DFT results

In the lab, bulk AlCu (body-centered orthorhombic) shows a band gap of 0 eV (metallic, no gap). According to DFT-LDA, the (11-20) surface of AlCu (P-6m2) (12.4 Å film) has a calculated band gap E_g of 0.00 eV. According to revPBE, a Ga_Al center (next to 2 Ag, 6 Al and 4 Ta) in Ta2AgAl5 (P4/mmm, No. 123) (sublattice concentration 1/20) has a near-Fermi-level density of states (DOS, window half-width ≈ 0.4 eV) of 0.504 states/eV per atom. According to revPBE, PbGe3Te4 (Cm) has a hole effective mass m_h* harmonically averaged over directions of 0.266 m_e. According to DFT-LDA, the (100) surface of ε-Cu3Sn (Pmmn) (8.4 Å film) has a near-Fermi-level density of states (DOS, window half-width ≈ 0.2 eV) of 0.311 states/eV per atom. At the DFT (PBEsol) level, an isolated sheet of GeCrTe3 shows a largest local magnetic moment (spin contribution) of 2.796 μ_B. According to PBE+D3, the (11-20) surface of layered alpha-lithium aluminum oxide (film thickness 8.4 Å) (remark: doubtful: it includes the strain energy of another functional's geometry) has a γ_surf of 2.45 J m⁻². In experiments on GeSe (Pnma), the electron affinity is 4.27 eV (ionisation energy less the band gap). At the rVV10 level, a sheet of α-GeSe (Pnma) (3 layers) shows an electron affinity of 3.81 eV. At the revPBE level, gallium(II) sulfide (P-6m2, No. 187) shows a hole effective mass m_h* harmonically averaged over directions of 0.481 m_e.